r²SCAN run on VNbWC3 (I4mm), +1.5% [100] uniaxial strain finished: cell length c = 13.03 angstrom, density ρ = 9.705 g/cc, mean nearest-neighbor separation = 2.096 angstrom, minimum first-shell distance around Nb = 2.103 angstrom, maximum distance from Nb to its first-shell neighbors = 2.304 angstrom, average lateral strain = -0.403 %
GGA-PBEsol run on MgCdS2 (R-3m) (remark: doubtful) finished: cell length c = 21.41 angstrom, average nearest-neighbor distance at the 2-coordinate Cd site = 2.309 angstrom
HSE run on Zn8SeTe7 (P3m1), -2% (10-10) biaxial strain finished: cell length c = 27.69 angstrom, density ρ = 5.624 g/cc, mean nearest-neighbor separation = 2.599 angstrom, minimum first-shell distance around Zn = 2.451 angstrom, maximum distance from Zn to its first-shell neighbors = 2.643 angstrom, strain component in the direction normal to (10-10) = 1.553 %
r²SCAN run on LaAuZn3 (I4mm) (remark: doubtful: two programs disagree under PBEsol) finished: cell length c = 11.06 angstrom
HSE06+D3 run on ZrMo2O8 (P-3m1) (remark: doubtful: two programs disagree under rVV10) finished: cell length c = 6.068 angstrom
r²SCAN run on In2CoNiSb2 (R3m), +0.5% (10-10) biaxial strain finished: cell length c = 21.53 angstrom, density ρ = 8.286 g/cc, mean nearest-neighbor separation = 2.661 angstrom, minimum first-shell distance around Co = 2.655 angstrom, maximum distance from Co to its first-shell neighbors = 2.672 angstrom, strain component in the direction normal to (10-10) = -0.458 %
r²SCAN run on Li2BaAsP (I4mm) (remark: doubtful) finished: cell length c = 10.37 angstrom
r²SCAN run on Na3TaSe4 (I-42m), at 3 GPa finished: cell length c = 11.62 angstrom, density ρ = 4.084 g/cc, mean nearest-neighbor separation = 2.523 angstrom, minimum first-shell distance around Na = 2.736 angstrom, maximum distance from Na to its first-shell neighbors = 2.813 angstrom, change in cell volume = -10.38 %
r²SCAN run on Li2PbS3 (Imm2) (remark: doubtful: two programs disagree under PBEsol) finished: cell length c = 5.617 angstrom
r2SCAN+D3(BJ) run on Bi3S3O2 (I4/mmm), -1.5% [100] uniaxial strain finished: cell length c = 42.55 angstrom, density ρ = 7.678 g/cc, mean nearest-neighbor separation = 2.393 angstrom, minimum first-shell distance around O = 2.319 angstrom, maximum distance from O to its first-shell neighbors = 2.345 angstrom, average lateral strain = 0.521 % [measured: unstrained Bi3S3O2 (I4/mmm): a = 3.967, c = 41.285 Å (diffraction)]
GGA-PBEsol run on hexagonal gadolinium oxide (P-3m1), -1.2% (10-10) biaxial strain finished: cell length c = 5.764 angstrom, density ρ = 8.772 g/cc, mean nearest-neighbor separation = 2.289 angstrom, minimum first-shell distance around O = 2.227 angstrom, maximum distance from O to its first-shell neighbors = 2.637 angstrom, strain component in the direction normal to (10-10) = 1.530 % [measured: unstrained Gd2O3 (Ia-3): density 7.4 g/cm³ (approximate)]
r²SCAN run on cupric oxide (P42/mmc), -2.4% [100] uniaxial strain finished: cell length c = 5.158 angstrom, density ρ = 6.228 g/cc, mean nearest-neighbor separation = 1.923 angstrom, minimum first-shell distance around Cu = 1.918 angstrom, maximum distance from Cu to its first-shell neighbors = 1.939 angstrom, average lateral strain = 0.612 % [measured: unstrained CuO (monoclinic, C2/c): density 6.45 g/cm³ (293 K)]
HSE run on K2PbSe2 (P-3m1) (remark: doubtful: two programs disagree under PBEsol) finished: cell length c = 7.851 angstrom
GGA-PBEsol run on α-AgGaO2 (R-3m), +1.5% uniaxial strain along [1-100] finished: cell length c = 18.52 angstrom, density ρ = 7.226 g/cc, mean nearest-neighbor separation = 2.017 angstrom, minimum first-shell distance around Ga = 1.995 angstrom, maximum distance from Ga to its first-shell neighbors = 2.017 angstrom, average lateral strain = -0.330 % [measured: unstrained AgGaO2 (3-layer polytype, R-3m): a = 2.989, c = 18.523 Å (powder XRD)]
r²SCAN run on lithium indium oxide (I-42d) (remark: doubtful: two programs disagree under PBEsol) finished: cell length c = 9.714 angstrom
GGA-PBEsol run on InGaTe2 (I4/mcm), -0.5% uniaxial strain along [100] finished: cell length c = 6.684 angstrom, density ρ = 6.422 g/cc, mean nearest-neighbor separation = 2.827 angstrom, minimum first-shell distance around Ga = 2.655 angstrom, maximum distance from Ga to its first-shell neighbors = 2.655 angstrom, average lateral strain = 0.118 %
r²SCAN run on wurtzite zinc telluride, +0.75% (10-10) biaxial strain finished: cell length c = 7.154 angstrom, density ρ = 5.551 g/cc, mean nearest-neighbor separation = 2.649 angstrom, minimum first-shell distance around Te = 2.649 angstrom, maximum distance from Te to its first-shell neighbors = 2.666 angstrom, strain component in the direction normal to (10-10) = -0.529 % [measured: unstrained ZnTe (F-43m): density 5.72 g/cm³; unstrained ZnTe (wurtzite, P63mc): a = 4.31, c = 7.09 Å (298 K)]
r²SCAN run on AgSnF6 (P-1), -1.5% biaxial strain in the (001) plane finished: cell length c = 5.701 angstrom, density ρ = 4.918 g/cc, mean nearest-neighbor separation = 1.990 angstrom, minimum first-shell distance around Sn = 1.934 angstrom, maximum distance from Sn to its first-shell neighbors = 2.002 angstrom, strain component in the direction normal to (001) = 1.199 % [measured: AgSnF6 (P-1): a = 5.204, b = 5.253, c = 5.632 Å (powder, on the paper's own axes)]
r²SCAN run on InCuAsO4 (I-4) (remark: doubtful: two programs disagree under PBEsol) finished: cell length c = 5.865 angstrom
r²SCAN run on Ag2ZnGeTe4 (I-42m) (remark: doubtful: two programs disagree under PBEsol) finished: cell length c = 12.96 angstrom
r²SCAN run on yuanjiangite (AuSn), -0.5% [11-20] uniaxial strain (remark: doubtful: the k-mesh, or the interpolation on it, may be too coarse) finished: cell length c = 5.598 angstrom, density ρ = 11.40 g/cc, minimum first-shell distance around Au = 2.799 angstrom, maximum distance from Au to its first-shell neighbors = 2.879 angstrom, average lateral strain = 0.227 % [measured: unstrained AuSn (NiAs type, P63/mmc): a = 4.31, c = 5.51 Å; unstrained AuSn (P63/mmc): density 11.833 g/cm³ (287.8 K, specific gravity of alloy at this composition)]
r²SCAN run on BaPt3 (R-3m), -3% uniaxial strain along [11-20] finished: cell length c = 16.31 angstrom, density ρ = 12.41 g/cc, mean nearest-neighbor separation = 2.708 angstrom, minimum first-shell distance around Pt = 2.610 angstrom, maximum distance from Pt to its first-shell neighbors = 3.004 angstrom, average lateral strain = 0.615 %
GGA-PBEsol run on tungsten trioxide (P-421m), -0.75% (001) biaxial strain (remark: doubtful: the cell's symmetry or starting geometry may have kept it from a lower structure) finished: cell length c = 3.932 angstrom, density ρ = 6.928 g/cc, mean nearest-neighbor separation = 1.825 angstrom, minimum first-shell distance around W = 1.755 angstrom, maximum distance from W to its first-shell neighbors = 2.178 angstrom, strain component in the direction normal to (001) = 1.476 % [measured: unstrained WO3 (monoclinic, P21/c): density 7.2 g/cm³]
r²SCAN run on TiVSi (P4/nmm), +2% [100] uniaxial strain finished: cell length c = 6.941 angstrom, density ρ = 4.896 g/cc, mean nearest-neighbor separation = 2.532 angstrom, minimum first-shell distance around V = 2.491 angstrom, maximum distance from V to its first-shell neighbors = 2.542 angstrom, average lateral strain = -1.045 %